First-principles data

formula	space group	system	theory	volume [Å3/atom]	experimental value
SnTeO5	Amm2	-	GGA-PBEsol	14.1	-
Lu2Ge2O5	P-3m1, #164	at 4 GPa	GGA-PBE	13.7	-
PbTiO3	P4mm, #99	-	SevenNet-0+D3(BJ) (machine-learned potential)	12.8	volume 12.68 Å³/atom (298 K, diffraction)
rock-salt LiCl	-	+0.8% uniaxial strain along [001]	PET-OMat-S (machine-learned potential)	17.1	unstrained LiCl (Fm-3m): volume 17.00 Å³/atom (diffraction)